| crystal | symmetry | case | measured | functional | remark | maximum zone-center phonon frequency (no LO-TO splitting) [1/cm] |
|---|---|---|---|---|---|---|
| GeSi3 | P3m1 | -2% biaxial strain in the (10-10) plane | Si0.75Ge0.25 (diamond-type random alloy, Fd-3m): highest zone-centre phonon = 502 cm⁻¹ (film, 300 K, Raman scattering) | Tersoff (force field) | without LO-TO splitting | 540 |
| C4 Pb1 Si3 | P3m1 | - | - | PBEsol | without LO-TO splitting | 904 |